Calculated properties

PBE0 predicts that LiAlBr₄ (Cmmm, #65) has a calculated band gap of 4.31 eV.

BKS (force field) predicts that α-quartz SiO₂ (P3₂21, #154) (biaxially strained by +2% in the (0001) plane) has an energy relative to the unstrained cell of 2.889 meV/atom and a mean in-plane stress, positive in tension of 1.765 GPa.

LDA gives wurtzite CdTe (P63mc) (-2% biaxial strain in the (0001) plane) a mean electron mass of 0.06 m_e. Experiment gives unstrained CdTe (F-43m) an electron mass of 0.11 m_e (density-of-states).

HSE06 gives InGaPAs (R3m, #160) (biaxially strained by -1.2% in the (0001) plane) a calculated smallest direct gap of 0.916 eV.

PBE gives Zn₂GeSiN₄ (Pc, #7) (+1% biaxial (100) strain at constant perpendicular cell length) a mean distance to the nearest neighbour of 1.870 Å, a shortest distance from Zn to its first shell of neighbours of 2.050 Å and a longest distance from Zn to its first shell of neighbours of 2.138 Å.

CHGNet 0.3.0 (machine-learned potential) predicts that a 2D sheet of Ge₂SSe (uniaxial ΔL/L0 = +1% along the in-plane direction orthogonal to a shortest lattice vector) (remark: doubtful: it relaxed to a cell whose proportions differ from the given one's by over 8%) has an energy relative to the unstrained cell of 0.128 meV/atom and a uniaxial stress, positive in tension of 0.073 N/m.

rev-vdW-DF2 gives Zr4S3SeTe4 (P3m1) an energy of formation of -1.25 eV/atom.

r2SCAN predicts that ceria (CeO₂) has a volume of 13.4 Å³/atom. As measured, it has a volume of 13.18 Å³/atom (298 K, diffraction).